Calculations on V12Al3C8 [P63/mcm] with DFT-r2SCAN yield a centroid of the occupied vanadium d states of -2.98 eV.
Calculations on Ca2Fe7O11 [C2/m] with r²SCAN+U yield a magnetic moment of 0.00 μB per atom.
Calculations on intermetallic IrGa3 [P42/mnm] with the RPA on formation and cohesion (on r²SCAN's orbitals) yield a RPA atomization energy per atom of 4.23 eV atom⁻¹ and a RPA formation energy of -0.372 eV atom⁻¹. In the lab, it shows a formation enthalpy of -165 kJ/mol (298 K, direct synthesis calorimetry).
With r²SCAN+U, we obtain for the (20-1) surface of Li4Fe3Cr3Sb2O16 [Cm] (remark: may be polar) a surface energy of 1.38 J/m2.
With DFT-r2SCAN, we obtain for MnCo5Zn4 [P4/mmm] a shear modulus G of 76 GPa and a modulus of elasticity of 193 GPa.
With DFT-HSE06, we obtain for Y2Te3 [Fddd] a theoretical energy gap of 1.29 eV.
Calculations on bismuth indium telluride (Bi4InTe7) [P-3m1] with r²SCAN+rVV10 yield a magnetic moment of 0.00 μB per atom.
Calculations on Rb2SiS3 [C2/m] with AFQMC on cohesion (against r²SCAN) yield an AFQMC correction to E_coh of 0.08 eV atom⁻¹.
Calculations on cesium lithium scandium chloride (Cs2LiScCl6) [R-3m] with DFT-r2SCAN yield a magnetic moment of 0.00 μB per atom.
With DFT-r2SCAN, we obtain for KRhCd3 [Cmmm] a magnetic moment of 0.00 μB per atom.
Calculations on the (01-15) surface of Mn3Ge2 [R-3m] with DFT-r2SCAN yield a surface energy of 1.40 J/m2.
With DFT-r2SCAN, we obtain for SrAsF5 [Pbcm] a shear modulus G of 21 GPa and a modulus of elasticity of 54 GPa.
Calculations on intermetallic Ti3Co5 [Im-3m] (double counting: fixed, bands: pbesol, kelvin: 600) with PBEsol+DMFT at 600 K with a fixed double counting, paramagnetic yield a theoretical paramagnetic-phase band gap from dynamical mean-field theory of 0.0 eV, a m*/m_DFT from DMFT of 1.84, a Sommerfeld coefficient γ per formula unit from DMFT of 50.7 mJ/(mol K²), a max. long-lived local moment mz (DMFT, PM phase) of 0.95 Bohr magnetons and a maximum DMFT instantaneous local moment √⟨m_z²⟩ of 1.63 Bohr magnetons.
Calculations on K2MnS2 [Ibam] with r²SCAN+DMFT at 600 K, paramagnetic yield a maximum DMFT instantaneous local moment √⟨m_z²⟩ of 4.73 Bohr magnetons, a max. long-lived local moment mz (DMFT, PM phase) of 4.69 Bohr magnetons and a PM-phase electronic gap within DMFT of 3.12 eV.
Calculations on tantalum boride (Ta5B6) [Cmmm] with DFT-r2SCAN yield a shear modulus G of 228 GPa and a modulus of elasticity of 549 GPa.
Calculations on MnAg2SiSe4 [Pc] with DFT-HSE06 yield a theoretical energy gap of 2.23 eV.